r²SCAN run on Hf12MgLi3N16 (Im-3m, no. 229) finished: minimum plasma energy over polarizations = 5.49 eV, Ep,mid/Ep,max of the three principal plasma energies = 1, integrated solar absorptance A_sol of an optically flat surface = 39 %, daylight transmittance at a film thickness of 10 nm = 92 %, Q_LSP (−ε′/ε″) at 633 nm = 1.33, R at 633 nm = 52 %
r²SCAN run on Rh8Zn3Si5 (R3) finished: atomic volume = 13.2 Å^3/atom
HSE run on SnZnO2 (Pbca, no. 61) finished: calculated smallest direct gap = 3.18 eV, calculated fundamental gap including spin–orbit effects = 3.17 eV, mass density = 5.40 g/cm³, energy relative to competing phases = 30 meV atom⁻¹
r2SCAN, from the optical spectrum run on Cu3Ge15O26 (Cm, no. 8) finished: Drude plasma frequency = 2.05 eV
r²SCAN run on Pb4Zr3TiO12 (R3c) finished: mass density = 7.85 g/cm³, energy relative to competing phases = 36 meV atom⁻¹, cohesive energy = 6.01 eV per atom
r²SCAN run on Ag3Sn (Pm-3m) finished: lowest principal value of ρe-ph at 300 K from the r2SCAN functional = 8.10 μΩ-cm, ratio of the largest to the smallest principal resistivity calculated with r2SCAN = 1.00, ρph(77 K) from Ziman's formula with r2SCAN = 1.76 μΩ-cm, r2SCAN phonon-limited TCR at 300 K = 0.342 % per K, Drude momentum relaxation time at T = 300 K calculated with r²SCAN = 9.2 fs, ħω_p (r²SCAN) = 8.10 eV
r2SCAN's bands fitted to HSE06's (with spin-orbit coupling) run on Sn2Co4CaSb10 (P1, no. 1), temperature: 300, bands: hse06, carriers: electrons, doping: 19 finished: input bandgap (HSE06+SOC) = 0.20 eV
r²SCAN run on Ti4Sc10N15(22-1) slab (C2/m, no. 12) finished: E_vac − EF = 3.16 eV
r²SCAN run on Mo2VKSe6 (P-62m, no. 189) finished: mass density = 4.96 g/cm³, energy relative to competing phases = 11 meV atom⁻¹, cohesive energy = 4.11 eV per atom
HSE run on Ge4SiO4TeSe5 (C222_1, no. 20) finished: calculated smallest direct gap = 2.81 eV
r²SCAN run on FeB2 (P6/mmm) finished: shear modulus = 124.4 GPa, Young's modulus of elasticity = 312 GPa
r²SCAN run on Pd2TiSrSb2 (I-42d, no. 122) finished: formation energy from the elements = -0.76 eV per atom
HSE run on CuBS2 (Cc, no. 9) finished: calculated energy band gap = 1.26 eV [observed: CuBS2 (I-42d): band gap 3.61 eV (powder, UV-Vis diffuse reflectance)]
r²SCAN run on SrTa2Si4O14 (Pc) finished: energy relative to competing phases = 57 meV atom⁻¹, cohesive energy = 6.71 eV per atom
r2SCAN+rVV10 run on Ag3SbSe2S2(010) slab (Pmn2_1, no. 31) finished: E_surf = 0.30 J m⁻²
r²SCAN run on YOs2Ge2 (I4/mmm) finished: formation energy from the elements = -0.43 eV per atom
HSE run on CdCs2GeI6 (Fm-3m, no. 225) finished: calculated smallest direct gap = 2.08 eV
r²SCAN run on NaLi4F5 (C2/m) finished: magnetization M = 0.00 Bohr magnetons per atom
MPB, on r2SCAN+rVV10 with the gap of HSE06 run on Be2SiS4 (I-4, no. 82) finished: shortest anomalous-dispersion wavelength λ_min of a waveguide = 580 nm
r2SCAN with the coupling to phonons run on MoV2Si (P4_2/mmc, no. 131), spin-orbit: if heavy finished: γ (r2SCAN, with SOC correction if any) = 6.18 mJ/(mol K²)
r2SCAN+U run on NiTa2O6 (nickel tantalate) (P321, no. 150) finished: atomic volume = 11.0 Å^3/atom [observed: NiTa2O6 (P42/mnm): volume 11.33 Å³/atom (diffraction)]
r²SCAN run on Sc4Ca3O8 (R-3m, no. 166) finished: minimum plasma energy over polarizations = 3.53 eV, Ep,mid/Ep,max of the three principal plasma energies = 1, integrated solar absorptance A_sol of an optically flat surface = 52 %, daylight transmittance at a film thickness of 10 nm = 95 %, Q_LSP (−ε′/ε″) at 633 nm = 0.55, R at 633 nm = 34 %
r²SCAN run on Na2As (P-62m, no. 189) finished: magnetization M = 0.00 Bohr magnetons per atom
Meep, on r2SCAN with the gap of HSE06 run on Ti4Sc2O11 (C2/c, no. 15) finished: flat-lens zone efficiency at λ = 365 nm = 87 %